DFT (PBEsol) run on Cu finished: incompressibility = 166 GPa; vs observed: bulk modulus 137 GPa (300 K)
DFT (PBEsol) run on calcium cadmium phosphide (CaCd2P2) [P-3m1], biaxially strained by -2% in the (0001) plane finished: a = 4.167 angstrom, cell parameter along the c axis = 7.031 angstrom, density = 5.134 g cm⁻³, mean nearest-neighbor separation = 2.639 angstrom, shortest Ca–neighbor distance in the first coordination shell = 2.929 angstrom, d_max from Ca to its first coordination shell = 2.929 angstrom; vs observed: unstrained CaCd2P2 (CaAl2Si2 type, P-3m1): a = 4.277, c = 7.031 Å (X-ray diffraction), density 4.87 g/cm³ (X-ray density, X-ray diffraction)
SevenNet-l3i5 (machine-learned potential) run on AuScF4 [R-3m] (remark: without LO-TO splitting) finished: highest-frequency Γ mode without LO–TO splitting = 477 1/cm
r2SCAN meta-GGA run on SrGaGeH [P3m1] finished: elastic modulus C33 = 71.57 GPa, elastic modulus C44 = 40.56 GPa, Poisson's ratio (Hill) = 0.182, longitudinal sound speed in the polycrystalline material = 4.724 km s⁻¹, polycrystalline shear wave velocity = 2.945 km s⁻¹, Debye temperature derived from elastic moduli = 360.2 K
DFT-LDA run on Co3NiC2 [Pm] finished: electronic DOS in a window of about ±0.2 eV centered on the Fermi energy = 0.597 states/eV per atom
DFT-LDA run on GeI2, freestanding sheet, constrained to the SnI2 lattice finished: conduction band minimum below the vacuum level = 4.8 eV
GLLB-SC run on TiMoN2O2 [C2/m], biaxially strained by +0.5% in the (010) plane (remark: doubtful) finished: hole eff. mass (directional harmonic avg.) = 2.437 mₑ
DFT (PBE) run on GaAl3P2N6 [P3m1] finished: density = 3.635 g cm⁻³, mean nearest-neighbor separation = 1.883 angstrom, a = 3.296 angstrom, cell parameter along the c axis = 14.40 angstrom, average first-shell bond length around the P site = 1.747 angstrom
DFT (PBEsol) run on yttrium gallium aluminum nitride (YGaAl4N6) [Cm] finished: shortest Ga–neighbor distance in the first coordination shell = 1.922 angstrom, d_max from Ga to its first coordination shell = 2.007 angstrom
MACE-MPA-0 (machine-learned potential) run on cubic WO3, uniaxially strained by +2.4% along [111] (remark: without LO-TO splitting) finished: highest-frequency Γ mode without LO–TO splitting = 590 1/cm
DFT (PBE) run on lithium tantalum niobium oxide (Li2TaNbO6) [R-3], uniaxially strained by +1.5% along [11-20] finished: strain energy Es = 1.473 meV per atom, axial stress under uniaxial loading (tensile positive) = 3.201 GPa
r2SCAN meta-GGA run on zirconium iron silicide (ZrFe6Si6) [Cmmm], under uniaxial strain of +2.25% in the [1-100] direction, other dimensions fixed finished: electronic DOS in a window of about ±0.4 eV centered on the Fermi energy = 0.620 states/eV per atom, highest spin moment of any atom = 2.079 μ_B
GW (G₀W₀@PBE) run on Ba2ZrTiO6 [Fm-3m], at 5 GPa finished: calculated bandgap = 3.8 eV; vs observed: Ba2ZrTiO6 (alloy, Pm-3m) at ambient pressure: band gap 3.3 eV (diffuse reflectance)
DFT (PBE) run on Al4B3P7 [Cm], biaxially strained by +1% in the (001) plane, cell otherwise fixed finished: calculated Eg (direct) = 0.992 eV
MACE-MPA-0 (machine-learned potential) run on chromium manganese boride (Cr2MnB2) [P4/mbm] (remark: not the ground state; without LO-TO splitting) finished: highest-frequency Γ mode without LO–TO splitting = 719 1/cm
PET-OMat-S (machine-learned potential) run on InNbCS [R3m] finished: elastic modulus C44 = 29.83 GPa, Poisson's ratio (Hill) = 0.193, longitudinal sound speed in the polycrystalline material = 4.492 km s⁻¹, polycrystalline shear wave velocity = 2.771 km s⁻¹, Debye temperature derived from elastic moduli = 348.3 K
DFT (PBEsol) run on Mg3Zn3STe5 [P3m1] finished: cell volume per atom = 29 A^3/atom
GW (G₀W₀@PBEsol) run on 2H-Si0.5Ge0.5, uniaxially strained by -1% along [1-100] finished: calculated bandgap = 0.7 eV; vs observed: Si0.5Ge0.5 (alloy, amorphous): optical gap 1.43 eV (film, hydrogenated a-Si,Ge:H, about 50 at.% Ge, magnetron sputtered, Tauc plot)
DFT (PBEsol) run on scandium indium aluminum nitride (Sc2InAlN4) [P2/m] finished: incompressibility = 212 GPa
DFT (PBE) run on CsCl-type RuSi finished: incompressibility = 254 GPa
DFT-LDA run on ordered Sc0.6Al0.4N [Immm], +1.5% shear, axes [100] and [001] finished: hole eff. mass (directional harmonic avg.) = 0.411 mₑ, strain energy Es = 0.900 meV per atom, shear component of the stress tensor = 1.966 GPa
PBE+U run on silver manganese fluoride (Ag2MnF5) [C2/c] finished: cell volume per atom = 15 A^3/atom
r2SCAN meta-GGA run on Mg3Sb2P4 [P-43m], biaxially strained by +3.6% in the (001) plane, cell otherwise fixed finished: electronic DOS in a window of about ±0.2 eV centered on the Fermi energy = 0.176 states/eV per atom, strain energy Es = 21.82 meV per atom, mean in-plane stress σ∥ (positive = tensile) = 3.605 GPa
PBE0 run on SnSi3O8 [P-4] finished: calculated Eg (direct) = 6.423 eV
DFT (PBEsol) run on ordered In0.5Al0.5Sb [P3m1] finished: cell volume per atom = 32 A^3/atom
DFT (PBE) run on MoRe2O9 [P4/mmm], +2% biaxial strain in the (100) plane (remark: doubtful) finished: electronic DOS in a window of about ±0.4 eV centered on the Fermi energy = 0.185 states/eV per atom
DFT (PBEsol) run on Cd2Zn2S3Se [P3m1], biaxially strained by +1.5% in the (0001) plane, cell otherwise fixed finished: mean nearest-neighbor separation = 2.419 angstrom, shortest S–neighbor distance in the first coordination shell = 2.322 angstrom, d_max from S to its first coordination shell = 2.525 angstrom
DFT (PBEsol) run on vanadium tantalum niobium nitride (VTaNb2N4) [R-3m] finished: density = 9.820 g cm⁻³, mean nearest-neighbor separation = 2.138 angstrom, a = 3.046 angstrom, cell parameter along the c axis = 29.92 angstrom, V-site bond length averaged over the 6 nearest neighbours = 2.083 angstrom
DFT (PBEsol) run on Zr4GeBi7 [Pm] finished: calculated bandgap = 0.0 eV
LAK run on tetragonal LaOCl [P4/nmm], biaxially strained by +4.5% in the (100) plane, cell otherwise fixed (remark: doubtful) finished: hole eff. mass (directional harmonic avg.) = 1.425 mₑ
DFT (PBEsol) run on Hf3S5Se, sheet finished: calculated bandgap = 1.0 eV
DFT (PBE) run on yttrium manganese oxide (YMn2O4) [C2/c], biaxially strained by +1% in the (001) plane (remark: not the ground state) finished: a = 8.998 angstrom, unit-cell parameter b = 8.799 angstrom, cell parameter along the c axis = 6.352 angstrom, density = 4.703 g cm⁻³, mean nearest-neighbor separation = 2.030 angstrom, shortest Y–neighbor distance in the first coordination shell = 2.246 angstrom